## Cu5Al (P2/m)
PBEsol results
remark: doubtful: it includes the strain energy of another functional's geometry
formation energy from the elements: -0.07 eV per atom

## TaMn (Cmmm, no. 65), (100) facet, thickness t = 9.6 Å
PBE results
mean NN distance: 2.549 angstrom
film thickness (nucleus to nucleus): 8.097 angstrom
minimum atomic pair distance r_min: 2.484 angstrom

## anatase TiO2, (100) facet, thickness t = 5.7 Å
HSE06 results
electron affinity χ: 4.26 eV
expt.: TiO2 (anatase, I41/amd): electron affinity = 4.1 eV (conduction band minimum relative to vacuum)

## ScIn2Al3S3Te6, sheet
PBE results
D(E) averaged from about 0.4 eV below to about 0.4 eV above E_F: 0.279 states/eV per atom

## AlGaP2 (P-4m2, no. 115)
PET-OMAD-S+D3(BJ) (machine-learned potential) results
volume per atom: 19.8 Å³ per atom

## HfPtSi2 (Pmc2_1, no. 26), (010) facet, thickness t = 6.8 Å
PBE results
D(E) averaged from about 0.2 eV below to about 0.2 eV above E_F: 0.692 states/eV per atom

## Ga2TeSe (Cm, no. 8)
PBE0@PBE results
calculated band gap E_g: 2.38 eV
expt.: GaTe0.5Se0.5 (alloy, monoclinic, C2/m): band gap = 1.8 eV (nanostructure, photoluminescence)

## Sb4Se3Te3 (Pm, no. 6)
PBE+D3(BJ) results
volume per atom: 28.9 Å³ per atom